Computed values

r2SCAN+rVV10 gives Cu2SiP2 (space group Pmmm) (at p = 20 GPa) a DOS within ~0.2 eV of E_F of 0.289 states/eV per atom.

PET-OMAD-S (machine-learned potential) predicts that Sn2Ge3Si3 (space group P3m1) (at 2 GPa) has a cell volume per atom of 23.6 Å³ per atom.

PET-MAD-S 1.6 (machine-learned potential) predicts that intermetallic Zr5CuPb3 (space group P63/mcm) (ε_biax = -0.5% in the (10-10) plane) has a cell volume per atom of 21.8 Å³ per atom.

PBEsol predicts that HgZnSe2 (space group P63mc) has a formation energy of -0.40 eV atom⁻¹.

LDA predicts that thallium aluminum phosphide (TlAl2P3) (space group I-4m2) (remark: without LO-TO splitting) has a highest optical phonon frequency at Γ of 434 cm^-1.

GFN1-xTB (tight binding) gives Mo3ReS8 (space group Imm2) (+2% biaxial strain in the (001) plane) (remark: doubtful: it relaxed to a cell whose proportions differ from the given one's by over 8%) a cell volume per atom of 18.3 Å³ per atom.

PBEsol gives intermetallic TiMoIr3Co3 (space group P-4m2) (ε_biax = +2% in the (001) plane) a relative change in the (001) interplanar spacing of -1.810 %.

MACE-MPA-0 (machine-learned potential) predicts that tungsten nitride (WN) (space group P63/mmc) has a cell volume per atom of 9.9 Å³ per atom. As measured, WN (P-6m2) has a volume of 10.23 Å³/atom (diffraction).

LDA predicts that beryllium magnesium mercury sulfide (BeMg3Hg3S7) (space group R3m) has a lattice parameter a of 3.946 Å, a c of 68.52 Å, a density of 4.897 g cm⁻³, a mean nearest-neighbour distance of 2.374 Å, a shortest S–X distance (X in the first shell) of 2.056 Å and a maximum distance from S to its first-shell neighbors of 2.507 Å.

PBE predicts that magnesium zirconium tantalum oxide (MgZrTa2O8) (space group Cm) has a cell volume per atom of 13.0 Å³ per atom.

PBEsol predicts that zirconium molybdenum carbide (ZrMoC2) (space group R-3m) has a calculated band gap of 0.00 eV.

PBE gives scandium aluminum oxide (ScAlO3) (space group C2/m) a formation energy of -3.19 eV atom⁻¹.

SevenNet-0 (machine-learned potential) gives DyAlO3 (space group R-3c) a cell volume per atom of 10.4 Å³ per atom.

PBE predicts that RuWO5 (space group I4mm) (+0.75% shear strain between [100] and [001]) has a magnetization M of 0.00 μ_B/atom.

HSE06@PBE predicts that NaLiAl2S4 (space group C2221) has a calculated band gap of 4.60 eV.

MACE-MPA-0 (machine-learned potential) predicts that lanthanum aluminum tantalum oxide (LaAlTa2O8) (space group C2) (ε_biax = +1% in the (100) plane) has a strain energy of 1.785 meV atom⁻¹ and an avg. in-plane stress (+ = tension) of 2.102 GPa.